DFT results

With LDA+SOC, we obtain for 1T-PtSe2 (-3% equibiaxial strain in (0001)) a D(E) averaged from about 0.2 eV below to about 0.2 eV above E_F of 0.260 states/eV per atom.
Calculations on NaPb2O6I in Fm-3m with DFT-PBE (remark: doubtful) yield a reciprocal of the direction-averaged inverse hole effective mass of 2.003 m₀.
Calculations on Ni6GaBi in Pmm2 with PET-OMat-S (machine-learned potential) yield a heat of formation of -0.03 eV/atom.
Calculations on Li2TaNbO6 in R-3 with DFT-PBE yield an effective mass of electrons of 0.64 m₀.
Calculations on LuCuO2 in R-3m (at 1.5 GPa) with hybrid DFT (HSE06) yield a calculated bandgap energy of 3.92 eV.
Calculations on SrPtZnGa in R3m with PET-OMAD-S (machine-learned potential) yield a heat of formation of -0.61 eV/atom.
Calculations on GaInAsSb in R3m with PBE+D3 yield a volume per atom of 29.7 Å³/atom.
With revPBE+SOC, we obtain for HfMoN2 in P63/mmc (under 4 GPa) a D(E) averaged from about 0.2 eV below to about 0.2 eV above E_F of 0.532 states/eV per atom.
In experiments on ZrCo2 (Fd-3m), the volume is 13.89 Å³/atom (diffraction). With DFT-PBE, we obtain for C15 ZrCo2 in Fd-3m (spin-polarized, FM) a volume per atom of 13.6 Å³/atom.
Calculations on TiVCo2 in Pmm2 (-1.2% biaxial strain in the (001) plane) with DFT-PBE yield a distance from titanium to the furthest atom in its first coordination sphere of 3.225 Å and a strain component in the direction normal to (001) of 1.264 %.
With rev-vdW-DF2, we obtain for LiTiO2 in R-3m (using the LiAlO2 cell parameters) a D(E) averaged from about 0.2 eV below to about 0.2 eV above E_F of 0.355 states/eV per atom and an average electron speed at the Fermi level of 4.255 10⁵ m/s.
With MACE-MPA-0 (machine-learned potential), we obtain for BaSrZr2O6 in Amm2 (relaxed from the Cm phase) an energy per atom referenced to the Amm2 structure of 0.00 meV per atom.
With DFT-PBEsol, we obtain for Li2MnF6 in P42/mnm (-0.8% equibiaxial strain in (001)) a unit-cell edge length a of 4.533 Å, a cell parameter along the c axis of 8.819 Å, a D_calc of 3.350 g/cm3, an average nearest-neighbor distance of 1.851 Å, a shortest F–neighbor distance in the first coordination shell of 1.814 Å and a distance from fluorine to the furthest atom in its first coordination sphere of 2.040 Å.
With MACE-MPA-0 (machine-learned potential), we obtain for Sr3O2Se in I4/mmm a volume per atom of 23.2 Å³/atom.
With EAM (force field), we obtain for Ta2WMo2 in C2/m (+1.5% equibiaxial strain in (001)) an energy difference ΔE with respect to the unstrained lattice of 9.448 meV per atom and an average of the two in-plane principal stresses (tension taken as positive) of 6.035 GPa.
Calculations on BiAlO3 in R-3c with HSE06@PBE yield a calculated lowest direct bandgap of 3.671 eV.
Calculations on WC-type MoP with DFT (r2SCAN) yield a D(E) averaged from about 0.2 eV below to about 0.2 eV above E_F of 0.379 states/eV per atom and an average electron speed at the Fermi level of 6.302 10⁵ m/s.
Calculations on SbAuS3 in C2/c with DFT (r2SCAN) yield a volume per atom of 23.0 Å³/atom.
Calculations on cubic CdTe (uniaxial strain ∥ [111]: -1%) with WC yield an energy difference ΔE with respect to the unstrained lattice of 0.566 meV per atom and a σ_uniaxial (tensile > 0) of -0.494 GPa.
Calculations on Ru4GeC3 in R3m with DFT-PBEsol yield a calculated bandgap energy of 0.00 eV.
With DFT-PBE, we obtain for Cu5CdO6 in Cm a D(E) averaged from about 0.4 eV below to about 0.4 eV above E_F of 0.476 states/eV per atom.
In the lab, IrMn (P4/mmm) shows a volume of 13.53 Å³/atom (diffraction). Calculations on IrMn in P4/mmm with DFT (LDA) yield a volume per atom of 12.2 Å³/atom.
With optB86b-vdW, we obtain for Ga4Se3S in P3m1 (-2% equibiaxial strain in (0001)) a reciprocal of the direction-averaged inverse hole effective mass of 0.292 m₀.
Calculations on Na3ScAs2 in Cmmm (at 2 GPa) with PET-MAD-S 1.6 (machine-learned potential) (remark: doubtful: it relaxed to a cell whose proportions differ from the given one's by over 8%) yield a volume per atom of 27.8 Å³/atom.